Computed values

P4O6Se (P21/c) by HSE06 -> computed smallest direct gap 4.13 eV, bandgap calculated with spin–orbit coupling (SOC) 4.02 eV
MgZn₃Si₃As₆Se (R3) by r²SCANh -> volume per atom 22.1 Å³/atom
LuCo2Si2 (Pbcm) by r²SCAN -> D_calc 8.61 g/cc, ΔE vs. competing phases 173 meV per atom, crystal binding energy relative to isolated atoms 5.20 eV atom⁻¹, density of states at the Fermi level 0.54 per eV per atom
W₄Mo₃Te₆S₈ (P-6) by DD-r²SCANH with spin-orbit coupling -> computed bandgap 1.14 eV
Ta₃In₅Pb₂Bi₅ (P4/nmm) by r²SCAN, intrinsic part, bands filled at 300 K -> r2SCAN SHC 447 ħ/e S/cm, σ_SH (r2SCAN, spin ∥ spin current) 277 ħ/e S/cm
wolframite-type GaNbO₄ by HSE06 -> computed bandgap 4.67 eV
Ba₄AgHgSnSb (R3m) by r²SCAN+rVV10 -> elastic shear modulus 19 GPa, modulus of elasticity in tension 46 GPa
CuSeS (P2₁3) by r²SCAN+rVV10 -> volume per atom 17.4 Å³/atom
In₂TeSe₂ (I4₁md) by r²SCAN+rVV10 -> D_calc 5.05 g/cc, ΔE vs. competing phases 9 meV per atom, crystal binding energy relative to isolated atoms 3.22 eV atom⁻¹
CuMo₂O₇ (C2) by r²SCAN -> volume per atom 13.3 Å³/atom
MgZr₄N₆ (C2/m) by r²SCAN -> D_calc 5.59 g/cc, ΔE vs. competing phases 66 meV per atom, crystal binding energy relative to isolated atoms 6.51 eV atom⁻¹
Sc₂TcAu (Fm-3m) by r²SCAN -> volume per atom 17.7 Å³/atom
CrGeRuO₆ (P4₂nm) by r²SCAN+U -> bulk modulus K 237 GPa
ordered Mg₀.₅Zn₀.₅O (Pnma) by r²SCAN+rVV10 -> volume per atom 9.5 Å³/atom
(101)-oriented Ca₂H₂Te surface (I4/mmm) by r²SCAN (remark: perhaps lowered by a distortion) -> surface energy γ 0.59 J m⁻²
LiLaY₂ (R-3m) by r²SCAN -> net magnetic moment μ 0.07 μB per atom
(21-37)-oriented PtCu₆ surface (R-3m) by r²SCAN -> surface energy γ 1.69 J m⁻²
HfSnC6 (P63mc) by TASK -> computed difference between the minimum direct gap and the fundamental gap with the TASK functional 0.14 eV
CsPr₂LuI₂O₁₂ (P-3) by r²SCAN0 -> high-frequency relative permittivity 3.02, lowest optical phonon frequency at Γ 42 cm-1, ω_max(Γ) with LO–TO splitting 829 cm-1
GaSn₉ (I-4), wavelength: 633, thickness: 10 by r²SCAN -> a* 2, colour coordinate b* -6, chroma in the L*a*b* color space 6, flat-surface absorptance averaged over the solar spectrum 57 %, T_vis (daylight, 10 nm thick film) 34 %, hyperbolic bandwidth 0.00 eV
PtTe₂ (P-3m1) by optB86b-vdW -> volume per atom 25.0 Å³/atom; vs measured: volume = 24.43 Å³/atom (diffraction)
MgBe₃Se₄ (P-43m), temperature: 300 by Boltzmann equation in r²SCAN+rVV10 -> lattice thermal conductivity (κ_xx + κ_yy + κ_zz)/3 at 300 K (r2SCAN, BTE) 29.16 W/m·K, minimum over directions of the lattice thermal conductivity (LTC) at 300 K using r²SCAN with a dispersion correction 29.2 W/m·K, lattice thermal conductivity anisotropy ratio κ_max/κ_min at 300 K (BTE, r2SCAN) 1.00, average relative linewidth ⟨Γ/ω⟩ at 300 K from the r2SCAN phonon Boltzmann equation 0.61 %, r2SCAN BTE coherent share of κ_lat at 300 K 0.64 %
BiVO₃ (P2₁/c) by r²SCAN+U -> lowest optical phonon frequency at Γ 30 cm-1
arsenopyrite-type RuAsS by HSE06 -> computed bandgap 1.57 eV; vs measured: optical gap = 1.2 eV (arsenopyrite type, 298 K, approximate, diffuse reflectance)